Calculated properties

compound	symmetry	functional	result	experiment
UB2	P6/mmm	LAK	lattice parameter a 3.111 Å; unit-cell parameter c 4.088 Å	a = 3.136, c = 3.988 Å (AlB2 type)
wurtzite CuH	-	LAK	lattice parameter a 2.890 Å; unit-cell parameter c 4.648 Å	a = 2.899, c = 4.623 Å (wurtzite)
BaGa4Se7	Pc	RPBE	lattice parameter a 7.884 Å; cell parameter along the b axis 6.822 Å; unit-cell parameter c 15.413 Å; unit-cell angle β 120.74 °	a = 7.625, b = 6.511, c = 14.702 Å (X-ray diffraction, on the paper's own axes)
ZnIn2Te4	I-4	optB88-vdW	lattice parameter a 6.217 Å; unit-cell parameter c 12.466 Å	a = 6.122, c = 12.24 Å (defect chalcopyrite, 298 K)